1. yttrium hafnium hydride Y₂HfH₇ (No. 164): the RPA on formation and cohesion (on r²SCAN's orbitals) compound formation energy from RPA total energies -0.59 eV/atom, RPA cohesive energy 3.70 eV/atom
2. BO (Pnnm): the RPA on formation and cohesion (on r²SCAN's orbitals) compound formation energy from RPA total energies -2.00 eV/atom, RPA cohesive energy 6.02 eV/atom
3. B₅C₂ (No. 14): the RPA on formation and cohesion (on r²SCAN's orbitals) compound formation energy from RPA total energies -0.13 eV/atom, RPA cohesive energy 6.16 eV/atom
4. antimonic oxide (No. 15): the RPA on formation and cohesion (on r²SCAN's orbitals) compound formation energy from RPA total energies -1.42 eV/atom, RPA cohesive energy 3.96 eV/atom; vs lab value: formation enthalpy -971.9 kJ/mol, or -1.439 eV/atom (298 K), cohesive energy 4.2 eV per atom
5. yttrium hafnium nickel silicide YHfNi₂Si₂ (No. 187): the RPA on formation and cohesion (on r²SCAN's orbitals) compound formation energy from RPA total energies -0.81 eV/atom, RPA cohesive energy 5.49 eV/atom
6. barium tin telluride Ba₂Sn₂Te (No. 139): the RPA on formation and cohesion (on r²SCAN's orbitals) (remark: from white Sn) compound formation energy from RPA total energies -1.13 eV/atom
7. MnP-type iridium monosilicide (No. 62): the RPA on formation and cohesion (on r²SCAN's orbitals) compound formation energy from RPA total energies -0.64 eV/atom, RPA cohesive energy 6.50 eV/atom; vs lab value: formation enthalpy -128.8 kJ/mol (powder, high-temperature direct synthesis calorimetry)
8. rubidium barium mercury antimonide RbBaHgSb (No. 129): the RPA on formation and cohesion (on r²SCAN's orbitals) compound formation energy from RPA total energies -0.76 eV/atom
9. LaYIn₄ intermetallic (No. 51): the RPA on formation and cohesion (on r²SCAN's orbitals) (remark: from fcc In) compound formation energy from RPA total energies -0.55 eV/atom
10. monoclinic digallium trisulfide (No. 9): the RPA on formation and cohesion (on r²SCAN's orbitals) compound formation energy from RPA total energies -0.85 eV/atom, RPA cohesive energy 3.58 eV/atom; vs lab value: formation enthalpy -122.8 kcal/mol (298 K), cohesive energy 3.92 eV per atom (heats of formation)
11. magnesium scandium zirconium oxide MgSc₂ZrO₆ (No. 146): the RPA on formation and cohesion (on r²SCAN's orbitals) (remark: from hcp Zr) compound formation energy from RPA total energies -3.60 eV/atom
12. titanium copper silicide TiCuSi (No. 62): the RPA on formation and cohesion (on r²SCAN's orbitals) (remark: from hcp Ti) compound formation energy from RPA total energies -0.49 eV/atom
13. ScHfPt6 (R-3m): the RPA on formation and cohesion (on r²SCAN's orbitals) compound formation energy from RPA total energies -1.11 eV/atom, RPA cohesive energy 6.58 eV/atom
14. aluminum germanide Al₂Ge (No. 129): the RPA on formation and cohesion (on r²SCAN's orbitals) compound formation energy from RPA total energies 0.15 eV/atom, RPA cohesive energy 3.28 eV/atom
15. vanadium(III) nitride (No. 194): the RPA on formation and cohesion (on r²SCAN's orbitals) compound formation energy from RPA total energies -1.09 eV/atom; vs lab value: VN (Fm-3m): formation enthalpy -217.1 kJ/mol (combustion calorimetry)
16. BaB₂C₂ (No. 140): the RPA on formation and cohesion (on r²SCAN's orbitals) compound formation energy from RPA total energies -0.33 eV/atom, RPA cohesive energy 5.76 eV/atom